formula, space group, system, method, remark, result, measured
F-covered amorphous SiO2 (4.1 F atoms/nm²), -, "etch step (*O)2SiF2 + Cl(g) → (*O)SiClF2 + *O• (Cl• breaking the Si-O back bond, from the Si side; once the site has reacted with 1 HF), starting geometry around one Si atom: Si-F bonds of 1.56 and 1.57 Å, Si-O bonds of 1.60 and 1.60 Å, in a cell of 1.45 nm²", transition-state theory on rev-vdW-DF2//r2SCAN+rVV10, "r2SCAN+rVV10 missed its lab check on barriers; one patch of a glass that a learned potential made; one site of one small amorphous model; semilocal DFT tends to lower or remove radicals' barriers; the surface is metastable, as it has a lower form", "common logarithm of the elementary-step rate constant in s⁻¹ at 25 °C, referenced to the adsorbed state -6.4; common logarithm of the elementary-step rate constant in s⁻¹ at 250 °C, referenced to the adsorbed state 1.5; common logarithm of the elementary-step rate constant in s⁻¹ at 600 °C, referenced to the adsorbed state 5.7", -
the reaction AlBr2I* → AlBrI* + Br* on Al-terminated γ-TiAl(110), -, -, harmonic transition-state theory on RPBE//rev-vdW-DF2, -, "log10 of the rate constant of the forward reaction in s⁻¹ at 200 °C 11.7; log10 of the rate constant of the forward reaction in s⁻¹ at 300 °C 11.8; log10 of the rate constant of the forward reaction in s⁻¹ at 400 °C 11.9; log10 of the reverse rate coefficient in s⁻¹ per surface site at 300 °C, for unit coverages of the reacting species 11.1; log10 of the probability of reaction per surface impingement from the gas at 300 °C 0.0", -
InF3(01-12) slab, -, "reaction In(OCH3)2* + F* + CH3OH(g) → In(OCH3)3* + HF(g) at a top In atom (originally bonded to 6 F), in-plane supercell area: 1.17 nm2", RPBE//r2SCAN+rVV10, not checked against measurements, ΔE of ligand uptake 0.71 eV, -
rock-salt SrO, -, -, DD-PBE0 on r2SCAN+rVV10 geometries, -, calculated band gap Eg 5.6 eV, band gap 5.7 eV
otherwise hydrogen-terminated Si(110) surface, -, "band of the Si-H stretch of SiH bonded to Ge and two Si (one mode per cell) at the reacting site before the step Cl* + H* → HCl(g) (at two bonded surface atoms (Si-Cl and Ge-H)), slab model with a cell area of 1.3 nm²", r2SCAN+rVV10, -, vibrational frequency in the harmonic approximation 2157 cm^-1; anharmonic wavenumber ν̃_anh (Morse approximation) 2077 cm^-1; harmonic wavenumber after deuteration (H → D) 1551 cm^-1, -
SiCl3I(ads) → SiCl3(ads) + I(ads) on Si-terminated PtSi(011) (axes b < a < c), -, -, RPBE//rev-vdW-DF2, -, ETS − E(gas-phase reactant) 0.76 eV, -
BaSnO3 (perovskite), -, "(001) film at +2% biaxial strain, space group Fmmm, pseudocubic axes a ≤ b", DFT-PBEsol, the same calculation in r2SCAN+rVV10 missed its lab check; its symmetry isn't settled; r2SCAN+rVV10 missed a lab check of how strain shifts anatase's soft mode, ω_soft (E ∥ a) 122 cm^-1; soft-mode frequency ωs in the b direction 117 cm^-1; c-axis soft-mode frequency 117 cm^-1, -
β-Si3N4(0001) with 6.0 NH2 and 6.0 NH per nm², -, "etch step (*N)SiF3 + H2O(g) + H2O(g) → *NH + H2O(g) + SiF3(OH)(g) (H2O breaking the last Si-N back bond, with a second H2O as the proton's relay; once the site has reacted with 2 HF; the site also has a dative bond), 1.50 nm² cell", ωB97M-V//r2SCAN+rVV10 with a CCSD(T) cluster correction, r2SCAN+rVV10 missed its lab check on barriers; a higher saddle may lie on the way; other bonds change too; the reference surface relaxed to a lower form, intrinsic barrier from the adsorbed state 1.27 eV; transition-state energy relative to the separated reactants 0.21 eV, -
gas-phase dissociation (SiMe2OMe)2O⁻ (in loosely held pieces) → CH3OSi(CH3)OSi(CH3)2OCH3 + CH3⁻, -, "parent molecule: 1,3-dimethoxytetramethyldisiloxane", ωB97M-V//ωB97X-D3(BJ), not checked against measurements; the ion is at best metastable, ΔE_diss(0 K) 3.68 eV, -
methylated silica glass (SiCOH) with three Si atoms per methyl group (simulation cell Si30C10O55H30), -, "one CO molecule, diffusion bottleneck in a single cell, its center 0.71 Å from the closest atom of the guest-free glass, closest contact d(C–H) = 2.41 Å", PBE0-D3(BJ) on r2SCAN+rVV10 geometries, not checked against measurements; the glass is a bond-switching model; the gas only turns or shifts at the saddle; a lower path may be missing, energy barrier for permeation from the gas phase to the highest saddle point on the most favourable path through the glass 0.50 eV; migration barrier from the lowest-energy site to the highest saddle point on the most favorable path through the glass 0.77 eV, -
self-trapped holes (a peroxide at charge +2) in amorphous InGaZnO4 of low density (5.53 g/cm³), -, "on atoms within a few Å of an O site at the top of the valence band, originally bonded to Ga at 2.00 Å, Zn at 2.06 Å, In at 2.08 Å, In at 2.16 Å", DFT-r2SCAN, "a learned potential made the glass; not checked against measurements, and a related check on crystals missed; one site in one model; includes a lasting rearrangement of the glass; the holes would rather be in the valence band", (0/+2) level's depth below the conduction band minimum 1.67 eV; (0/+2) level relative to the valence band maximum -0.28 eV, -
Ti-doped Rh Σ5 (210)[001] symmetric tilt grain boundary (fcc), -, area per solute atom of 0.81 nm², RPBE, only its sign in r2SCAN was checked against measurements, "Rice-Wang change in work of separation per solute atom, solute at its most stable site on either fracture surface (negative if embrittling) -0.20 eV", -
clean (100)-oriented TiN surface, -, "C atom (bonded to 2 H and 2 C; one of 2 alike) of intact adsorbed 3-hexyne, adsorption density 0.86 nm⁻²", PBEsol ΔSCF on r2SCAN+rVV10 geometries, not checked against measurements; a bond of the surface opens; the hole is probably overscreened in this small cell, "core-level C 1s binding-energy shift (relative to C bonded to 2 H and 2 C in gaseous hexyne, after adding the adsorbate-free surface's work function) -2.79 eV", -
reaction CClI3(g) + e⁻ → CClI2(g) + I⁻(g), -, -, PBE0-D3(BJ)//ωB97X-D3(BJ), not checked against measurements, thermochemical threshold at 0 K -1.46 eV, -
Ge4 Ni4 Sc3, Immm, "crystal structure from r²SCAN, cell edges a, b, c in order of increasing length", PBEsol + Boltzmann transport with a constant mean free path, not checked against measurements, "three-axis-averaged transverse orbital Δρ/ρ(0) at Bℓ = 100 T nm (ℓ the mean free path) 2.9 %; three-axis-averaged transverse orbital Δρ/ρ(0) at Bℓ = 1000 T nm (ℓ the mean free path) 66 %; orbital contribution to the longitudinal magnetoresistance at Bλ = 100 T nm, averaged over x, y and z 1.4 %; orbital contribution to the longitudinal magnetoresistance at Bλ = 1000 T nm, averaged over x, y and z 25 %", -
isolated Li⁰–N⁰ atom pair, -, "lowest state identified, negative values mean the nitrogen end is negative", scalar-relativistic r2SCAN, -, dipole moment at a separation of 0.25 Å -1.38 D; dipole moment at a separation of 0.3 Å -1.68 D; dipole moment at a separation of 0.35 Å -1.95 D; dipole moment at a separation of 0.4 Å -2.21 D; dipole moment at a separation of 0.45 Å -2.44 D; dipole moment at a separation of 0.5 Å -2.63 D, -
isolated Cu adatom on single-layer WS2, -, without surface reaction, HSE06+D3(BJ)//r2SCAN+rVV10, the same calculation in r2SCAN+rVV10 missed its lab check, adsorption energy relative to the isolated gas-phase atom (positive = exothermic) 1.09 eV, -
Sn-doped Σ5 (310)[001] symmetric tilt grain boundary of bcc Mo, -, area per solute atom of 0.78 nm², DFT-PBEsol, the same calculation in r2SCAN missed its lab check, "E_seg at the most favorable segregation site, relative to a substitutional site in bulk Mo (negative if bound) -0.65 eV", -
Ti-doped polar orthorhombic Hf0.5Zr0.5O2 (Pca2₁) with Ti on 12.5% of cation sites, -, "(001) thin film under 0% biaxial strain, one quasirandom Hf14Zr14Ti4O64 supercell", r2SCAN+rVV10, -, Born effective charge Z* of Ti (average) 5.29 e; Born effective charge Z* of Hf (average) 5.31 e; Born effective charge Z* of Zr (average) 5.37 e; Born effective charge Z* of O (average) -2.67 e, -
oxygen vacancy complexed with sulfur in the vicinity of the interface of amorphous Al2O3 with bixbyite-type In2O3(001), -, "in bixbyite In2O3, 0.0 Å from interface 1", DFT-r2SCAN, one site in one model; not checked against measurements, "passivation reaction energy (negative if exothermic) exchanging atoms with orthorhombic S8 (Fermi level at mid-gap of bixbyite In2O3) -0.90 eV; passivation reaction energy (negative if exothermic) from H2S, releasing H2 (Fermi level at mid-gap of bixbyite In2O3) -0.62 eV", -
"Ru (0001), bare", -, "tetrakis(ethylmethylamido)hafnium adsorbed on a full inhibitor layer of pyridine (bound by pyridine → pyridine*; 2.5 per nm²), less one molecule per cell,, 1.57 nm² slab cell, gas phase at 10 Pa", transition-state theory on optB88-vdW//r2SCAN+rVV10, not checked against measurements; with estimated vibrations, "log10 of the equilibrium fractional coverage by the intact molecule at 250 °C, ignoring reactions -3.7", -
In2O3 in the amorphous phase, -, "In atom (bonded to 4 O; 2.87 Å from the defect) at an O vacancy (charge 0; the missing O was bonded to 4 In; nearest metals In at 1.8 Å, In at 2.2 Å, In at 2.9 Å, In at 3.0 Å and In at 3.1 Å)", HSE06 on r2SCAN geometries, "such values missed their lab check, which had only other elements; a learned potential made the glass; it may ionize in a larger cell; includes a lasting rearrangement of the glass", C_Q(¹¹⁵In) 217 MHz, -
wet-etch step in which H2SO4 in water breaks the Sn-O bond of the SnO2 cluster model Sn(OH)3-OSn(OH)3, -, "3 extra explicit H2O, [preassociated etchant] = 1 M, via initial coordination of the entering group to the metal", LC-ωPBE-D3(BJ)/SMD//B3LYP-D4, "this method missed its lab check; includes the metal's uptake of water; the metal may hold too few waters; forms with a further bridge, which can be much lower, were left out", "Gibbs free energy of the reactant complex relative to the separated reactants at 25 °C -100.3 kJ mol⁻¹; Gibbs energy of activation Δ‡G for TS1 measured from the isolated reactants (formation of the Sn-O bond, 25 °C) -81.3 kJ mol⁻¹; ΔG(INT1) at 25 °C relative to separated reactants (scissile bond intact, incoming non-water ligand coordinated to the metal) -137.9 kJ mol⁻¹; G(INT2) − G(separated reactants) at 25 °C (bond intact, new non-aqua ligand on the metal) -86.7 kJ mol⁻¹; Gibbs free energy of TS3 (Sn-O bond cleavage) relative to the separated reactants at 25 °C -84.4 kJ mol⁻¹; relative free energy of the product complex (PC) at 25 °C, with the sum of the isolated reactants set to zero -90.4 kJ mol⁻¹", -
initially clean amorphous HfO2 with 0.8 O atoms per nm² each replaced by 2 F, -, "reaction O(surface) + F2(g) → 2 F(surface) + 1/2 O2(g), in-plane supercell area: 1.20 nm2", rev-vdW-DF2//r2SCAN+rVV10, not checked against measurements; one patch of a glass that a learned potential made, mean energy change of the reaction on going from zero to this coverage -5.77 eV, -
gas-phase dissociation ZrCl2(NMe2) → ZrCl2 + NMe2, -, -, CCSD(T)//ωB97X-D3(BJ), not checked against measurements, bond dissociation energy at 0 K 4.27 eV, -
intermediate in the aqueous cleavage of the Si-N bond of Si(NH2)3-NHSiH3 (a cluster model of silicon nitride) by HCl, -, "3 further explicit waters, etchant at 1 mol/L, its parts already together, associative path; at this point: adduct", ωB97M-V/SMD//B3LYP-D4, -, Wiberg bond index (WBI) for the Si-N bond to the departing group 0.44; IAO partial charge of the central Si 1.62 e; leaving N atom charge (IAO) -0.94 e; Wiberg bond index of the newly formed Si–Cl bond 0.47, -
amorphous oxide with a metal composition of In:Ga:Zn = 2:1:1, -, "In atom (neighbours O at 2.09, 2.14, 2.17, 2.23, 2.26 and 2.33 Å; nearest metal In at 3.23 Å), quenched structure 5, no defects", DFT-r2SCAN, not checked against measurements; a learned potential made the glass, "In 1s binding energy shift without final-state effects, relative to the In average in the defect-free film 0.13 eV", -
amorphous indium-zinc oxide (2:1 In:Zn), -, "In atom (bonded to 6 O; to 5 O without the defect; 3.73 Å from the defect) at an O vacancy holding one H (charge +1; as H on metal; the missing O was bonded to 3 In; nearest metals In at 2.0 Å, In at 2.1 Å, In at 2.8 Å, In at 3.3 Å and In at 3.7 Å)", HSE06 on r2SCAN geometries, "such values missed their lab check, which had only other elements; a learned potential made the glass", C_Q(¹¹⁵In) -214 MHz, -
the 180° domain wall on (11-20) in R3c LiNb0.250Ta0.750O3, -, "the Y wall, one random arrangement of 220 sites", PBEsol on r2SCAN+rVV10 geometries, not checked against measurements, "domain wall energy density 86 mJ/m²; mean DW migration barrier, planar wall, per step 24 mJ/m²", -
"Rh–Rh pair (neutral atoms, isolated)", -, "lowest state found, φ defined by V(r) = (Z_1Z_2e²/4πε_0r)φ(r)", scalar-relativistic r2SCAN, not checked against measurements, Coulomb screening factor for atoms 1.4 Å apart 0.00122; Coulomb screening factor for atoms 1.5 Å apart 0.000729; Coulomb screening factor for atoms 1.6 Å apart 0.000388; Coulomb screening factor for atoms 1.8 Å apart 1.95e-05; Coulomb screening factor for atoms 2 Å apart -0.000135; Coulomb screening factor for atoms 2.2 Å apart -0.000187, -
3C-SiC, F-43m, aluminum replacing carbon (AlC), r2SCAN with HSE06 band edges, such peaks were too low in GaN; this method missed its lab check on levels, emission peak energy for radiative hole capture in charge state -1 1.66 eV, -
C replacing O in the TiN(001)/m-ZrO2(010)/TiN(001) stack with 5.5 additional O per square nanometre, -, "at interface 1, 0.8 Å away from the last atomic plane of the electrode, bonded to 1×Ti and 2×Zr, 9.2×10¹³ cm⁻²", DFT-HSE06, one site in one model; the defect moves or rebonds away from this site; includes another atom's leaving its site; includes a wider rearrangement of the stack; its own relaxation would lower it; not checked against measurements, "E^f(EF = EF,electrode) with atomic chemical potentials μ from graphite and molecular O2 4.19 eV", -